Calculated properties

Crystal; Space group; System; Theory; Remark; Result; expt.
tetragonal AgAuCa₂; P4/mmm; -; DFT (PBEsol); -; "density of states within about 0.2 eV of the Fermi level 0.685 states/eV per atom; mean Fermi velocity 6.267 10⁵ m/s; shear modulus (Hill average) 21.35 GPa; Young's modulus (Hill average) 56.08 GPa; elastic constant C11 81.14 GPa; elastic constant C12 28.95 GPa"; -
orthorhombic AgLiPd₂Zr₂; Amm2; -; r2SCAN meta-GGA; -; density of states within about 0.2 eV of the Fermi level 0.441 states/eV per atom; -
Au2InAl3; P-4m2; -; MS2; -; density of states within about 0.2 eV of the Fermi level 0.288 states/eV per atom; -
tetragonal BaGa₂Ge₂; I4/mmm; -; DFT (PBEsol); -; "density of states within about 0.2 eV of the Fermi level 0.381 states/eV per atom; elastic constant C11 56.19 GPa; elastic constant C12 56.45 GPa; elastic constant C13 43.27 GPa; elastic constant C33 63.12 GPa; elastic constant C44 9.41 GPa"; -
tetragonal RuZn₂Zr₂; I4/mmm; -; r2SCAN+D3(BJ); -; density of states within about 0.2 eV of the Fermi level 0.662 states/eV per atom; -
LaCuTe; P-6m2; -; HSE06 hybrid DFT; -; density of states within about 0.2 eV of the Fermi level 0.105 states/eV per atom; -
monoclinic SSc₂Se₃Y₂; Pm; -; DFT-LDA; -; density of states within about 0.2 eV of the Fermi level 0.282 states/eV per atom; -
tetragonal CoW; P4/mmm; -; r2SCAN+rVV10; -; "density of states within about 0.2 eV of the Fermi level 0.501 states/eV per atom; mean Fermi velocity 6.100 10⁵ m/s; Drude plasma energy (mean over directions) 6.651 eV; Drude plasma energy (in the basal plane) 7.121 eV; Drude plasma energy (along c) 5.593 eV; resistivity times mean free path, ρλ (mean over directions) 7.753 10⁻¹⁶ Ω m²"; -
rhombohedral CO₃Rb; R-3c; fixed CsCO₃ cell; r2SCAN meta-GGA; doubtful: the average over energy may be far from the value at the Fermi level itself, and can even change the other way; density of states within about 0.2 eV of the Fermi level 1.117 states/eV per atom; -
tetragonal Al₂Ni₃PdTi₂; P-4m2; -; DFT (PBEsol); -; density of states within about 0.2 eV of the Fermi level 0.839 states/eV per atom; -
alpha-Ta2C; P-3m1; -; HISS; -; density of states within about 0.2 eV of the Fermi level 0.197 states/eV per atom; -
VMoP2; Pmc21; -; r2SCAN meta-GGA; -; density of states within about 0.2 eV of the Fermi level 0.591 states/eV per atom; -
monoclinic Ca₂HfP₃SbZr; Pm; at 2 GPa; r2SCAN+rVV10; -; density of states within about 0.2 eV of the Fermi level 0.145 states/eV per atom; -
trigonal C₂Sb₂Ti₃V; P3m1; -; MS1; -; density of states within about 0.2 eV of the Fermi level 0.466 states/eV per atom; -
MnP-type PtGe; Pnma; -; r2SCAN meta-GGA; -; density of states within about 0.2 eV of the Fermi level 0.234 states/eV per atom; -
HfPtRhIn; F-43m; -; HSE06 hybrid DFT; -; "density of states within about 0.2 eV of the Fermi level 0.434 states/eV per atom; mean Fermi velocity 6.677 10⁵ m/s"; -
hexagonal FeGe; P6/mmm; -1.2% uniaxial strain along [1-100]; PBEsol+SOC; -; "density of states within about 0.2 eV of the Fermi level 0.816 states/eV per atom; largest spin moment on one atom 1.521 μB; largest orbital moment on one atom, in size 0.047 μB"; unstrained FeGe (B35-type hexagonal kagome (CoSn type), P6/mmm): ordered moment 1.5 μB (single crystal, for Fe, neutron scattering)
L12 Au₃Cu; -; (110) plane strained biaxially by -2%; SCAN; doubtful: the k-mesh, or the interpolation on it, may be too coarse; "density of states within about 0.2 eV of the Fermi level 0.285 states/eV per atom; mean Fermi velocity 8.797 10⁵ m/s"; -
tetragonal CuMoRu; I4mm; -; DFT (PBEsol); -; "density of states within about 0.2 eV of the Fermi level 0.901 states/eV per atom; mean Fermi velocity 2.542 10⁵ m/s; Drude plasma energy (mean over directions) 3.780 eV; Drude plasma energy (in the basal plane) 3.958 eV; Drude plasma energy (along c) 3.396 eV; resistivity times mean free path, ρλ (mean over directions) 10.84 10⁻¹⁶ Ω m²"; -
Hf4AuGa; I422; -; AM05; -; density of states within about 0.2 eV of the Fermi level 1.153 states/eV per atom; -
Ni2CuAl3; P-3m1; -; r2SCAN meta-GGA; -; density of states within about 0.2 eV of the Fermi level 0.251 states/eV per atom; -
cubic AlCa₃O; Pm-3m; +1% uniaxial deformation along [110], cell otherwise fixed; DFT-LDA; -; "density of states within about 0.2 eV of the Fermi level 0.737 states/eV per atom; energy relative to the unstrained cell 0.703 meV/atom; uniaxial stress, positive in tension 1.097 GPa"; -
orthorhombic MoNbZr; Imma; -; r2SCAN meta-GGA; -; "density of states within about 0.2 eV of the Fermi level 1.014 states/eV per atom; Drude plasma energy (mean over directions) 4.500 eV; resistivity times mean free path, ρλ (mean over directions) 10.98 10⁻¹⁶ Ω m²"; -
rhombohedral C₂Ti₂W; R3m; -; rVV10; -; density of states within about 0.2 eV of the Fermi level 0.267 states/eV per atom; -